DFT results

compound & space group & system & theory & remark & highest optical phonon frequency at Γ [cm-1] & experiment \\
\hline
CdI2-type silicon(IV) sulfide & #164 & - & DFT (LDA) & without LO-TO splitting & 574 & SiS2 (bulk chain structure of edge-sharing tetrahedra, Ibam): highest zone-centre phonon = 630 cm⁻¹ (Raman) \\
L12 Pt3In & - & - & DFT-PBEsol & without LO-TO splitting & 187 & - \\
ScZrN2 & #123 & -1.5% axial strain in the [110] direction & HISS & without LO-TO splitting & 575 & - \\
stannite copper zinc tin selenide & - & - & DFT-r2SCAN & without LO-TO splitting & 228 & Cu2ZnSnSe4 (I-4): highest zone-centre phonon = 236 cm⁻¹ (powder, Raman) \\
V5Ga & #65 & - & PET-MAD-S 1.6 (machine-learned potential) & without LO-TO splitting & 311 & - \\
CdAlGaSe2Te2 & #5 & - & DFT-PBEsol & without LO-TO splitting & 340 & - \\
Ir2B3 & #194 & - & DFT-PBEsol & without LO-TO splitting & 671 & - \\
LiRhS2 & P-3m1 & - & PET-OMat-S (machine-learned potential) & without LO-TO splitting & 320 & - \\
MoN2 (molybdenum dinitride) & #227 & - & DFT-r2SCAN & without LO-TO splitting & 1180 & - \\
MgCN2 (magnesium carbodiimide) & #194 & - & DFT-r2SCAN & without LO-TO splitting & 2287 & - \\
InAl4PAs4 & #44 & - & DFT-HSE06 & without LO-TO splitting & 430 & - \\
Hf3S4Se2 & #156 & - & HSE06+D3(BJ) & without LO-TO splitting & 341 & - \\